DFT results

HSE06@PBE run on CaSSe (space group No. 9), neutral vacancy on the Se sublattice, supercell of 24 atoms finished: theoretical largest gap near E_F = 1.690 eV, theoretical energy gap between occupied and unoccupied states = 1.690 eV
HSE06@PBE run on Hf3S5Se (space group P3m1), Te substituting for S (site 5 of 5), 1 in 20 finished: theoretical largest gap near E_F = 1.242 eV, theoretical energy gap between occupied and unoccupied states = 1.242 eV [observed: undoped Hf3S5Se (alloy, P-3m1): band gap = 1.73 eV (300 K, optical absorption edge)]
rev-vdW-DF2 run on ordered W₀.₅Mo₀.₅Te₂ (space group No. 187) finished: theoretical largest gap near E_F = 0.744 eV, theoretical energy gap between occupied and unoccupied states = 0.744 eV
r2SCAN0 run on ordered Sc₀.₂₅In₀.₂₅Al₀.₅N (space group No. 156), neutral vacancy on the Sc sublattice, supercell of 32 atoms (remark: doubtful) finished: theoretical largest gap near E_F = 2.191 eV
DFT-r2SCAN run on MoTe₂ (molybdenum(IV) telluride), neutral vacancy on the Te sublattice in a sheet, supercell of 36 atoms finished: theoretical largest gap near E_F = 0.917 eV, theoretical energy gap between occupied and unoccupied states = 0.917 eV
DFT-PBE run on hexagonal lanthanum sesquioxide (space group No. 164), As replacing O (4-fold site), 1-in-18 replacement finished: theoretical largest gap near E_F = 2.338 eV, theoretical energy gap between occupied and unoccupied states = 0.000 eV [observed: undoped La2O3 (P-3m1): band gap = 6.0 eV]
DFT-HSE06 run on Al₂AsInP₂ (space group No. 156), Pb replacing In, 1-in-4 replacement (remark: doubtful) finished: theoretical largest gap near E_F = 0.731 eV, net μ_spin per cell = 0.500 μ_B, largest on-site spin moment = 0.078 μ_B
PBE+D3(BJ) run on Sb₂SeTe₂ (space group No. 12) finished: theoretical largest gap near E_F = 0.202 eV, theoretical energy gap between occupied and unoccupied states = 0.202 eV [observed: Sb2SeTe2 (R-3m): band gap = 0.34 eV (296 K, optical transmission)]
DFT-PBEsol run on ordered Sn₁.₅Ge₁.₅N₄ (space group No. 6) finished: theoretical largest gap near E_F = 0.787 eV, theoretical energy gap between occupied and unoccupied states = 0.787 eV
PBE0@PBE run on α-quartz SiO2 (space group P3121), neutral Si vacancy, 27-atom cell finished: theoretical largest gap near E_F = 3.692 eV, theoretical energy gap between occupied and unoccupied states = 1.516 eV, net μ_spin per cell = 4 μ_B, largest on-site spin moment = 0.608 μ_B [observed: undoped SiO2 (quartz, P3121): band gap = 9.0 eV (approximate)]
DFT-HSE06 run on BeCdSeTe (space group No. 156), Sb replacing Se, Sb doping level: 11.1% (remark: doubtful: the k-mesh, or the interpolation on it, may be too coarse) finished: theoretical largest gap near E_F = 1.264 eV
HSEsol run on lithium bismuth sulfide Li₃BiS₃ (space group No. 161), Pb replacing Bi, Pb doping level: 25% finished: theoretical largest gap near E_F = 2.400 eV, theoretical energy gap between occupied and unoccupied states = 0.427 eV, net μ_spin per cell = 0.996 μ_B, largest on-site spin moment = 0.192 μ_B
HSE06@PBE run on Ge3SiO8 (space group C2), neutral Ge vacancy (site 2 of 2), 24-atom cell finished: theoretical largest gap near E_F = 4.923 eV, theoretical energy gap between occupied and unoccupied states = 4.923 eV
DFT-PBEsol run on ordered Ga₀.₅Al₀.₅N (space group No. 160), Mg replacing Al, 1-in-7 replacement (remark: doubtful: the moment doesn't fit the electron count, so bands are partly filled on this k-mesh) finished: theoretical largest gap near E_F = 2.615 eV, theoretical energy gap between occupied and unoccupied states = 0.000 eV
PBE0@PBE run on M'-yttrium orthotantalate finished: theoretical largest gap near E_F = 6.697 eV, theoretical energy gap between occupied and unoccupied states = 6.697 eV [observed: optical gap = 5.1 eV (at an unstated temperature, from absorption and luminescence, on a powder)]
LAK run on ordered PbSnS₁.₅Se₀.₅ (space group No. 1), neutral vacancy on the Pb sublattice (next to 5 S and 1 Se), supercell of 32 atoms finished: theoretical largest gap near E_F = 0.560 eV, theoretical energy gap between occupied and unoccupied states = 0.000 eV
DFT-r2SCAN run on cadmium zinc sulfide Cd₂ZnS₃ (space group No. 156), As replacing S (next to 4 Cd), 1-in-12 replacement (remark: doubtful: the moment doesn't fit the electron count, so bands are partly filled on this k-mesh) finished: theoretical largest gap near E_F = 0.920 eV, theoretical energy gap between occupied and unoccupied states = 0.000 eV
DFT-r2SCAN run on ordered Si₀.₈₇₅Ge₀.₁₂₅ (space group No. 8) finished: theoretical largest gap near E_F = 0.575 eV, theoretical energy gap between occupied and unoccupied states = 0.575 eV
DFT (LDA) run on BiSbSe₂Te (space group No. 160), neutral Te-on-Bi antisite, supercell of 35 atoms finished: theoretical largest gap near E_F = 0.447 eV, theoretical energy gap between occupied and unoccupied states = 0.000 eV [observed: undoped BiSbSe2Te (phase not stated): band gap = 0.3 eV (single crystal, approximate, bulk gap of topological insulator)]
HSE06@PBE run on rhombohedral perovskite AlBiO₃, Sn replacing Bi, 1-in-8 replacement finished: theoretical largest gap near E_F = 1.315 eV, theoretical energy gap between occupied and unoccupied states = 1.042 eV, net μ_spin per cell = 0.999 μ_B, largest on-site spin moment = 0.266 μ_B
DFT-HSE06 run on As₂In₅NP₂ (space group No. 8), neutral vacancy on the In sublattice (site 2 of 5), supercell of 30 atoms (remark: doubtful: the moment doesn't fit the electron count, so bands are partly filled on this k-mesh) finished: theoretical largest gap near E_F = 0.482 eV, theoretical energy gap between occupied and unoccupied states = 0.000 eV, net μ_spin per cell = 2.49 μ_B, largest on-site spin moment = 0.713 μ_B
DFT-r2SCAN run on MgZn4O5 (space group R3m), In substituting for Zn (site 3 of 4), 1 in 12 finished: theoretical largest gap near E_F = 0.988 eV, theoretical energy gap between occupied and unoccupied states = 0.000 eV [observed: Mg0.2Zn0.8O (wurtzite, P63mc): band gap = 3.58 eV (film, 300 K, UV-Vis transmittance and reflectance)]
r2SCAN+rVV10 run on ordered W₀.₇₅Mo₀.₂₅S₁.₂₅Se₀.₇₅ (space group No. 6) finished: theoretical largest gap near E_F = 1.036 eV, theoretical energy gap between occupied and unoccupied states = 1.036 eV
PBEsol+U run on Ta2O5 (space group Pbam), Ti substituting for Ta, 1 in 8 finished: theoretical largest gap near E_F = 2.786 eV, theoretical energy gap between occupied and unoccupied states = 0.000 eV [observed: undoped Ta2O5 (phase not stated): band gap = 3.85 eV (crystalline)]